Computed values

[DFT-PBE] ordered Zr₀.₅Ti₀.₅H (Pm, No. 6): volume = 11.6 Å³/atom
[PET-MAD-S 1.6 (machine-learned potential)] AsKSn (P6₃mc, No. 186): volume = 31.4 Å³/atom; vs measured: volume = 31.13 Å³/atom (diffraction)
[r²SCAN+D3(BJ)] Bi₃SbTe₆ (Cm, No. 8): volume = 34.5 Å³/atom
[optB88-vdW] Cd₃P₄Sb₂ (P-43m, No. 215): volume = 27.6 Å³/atom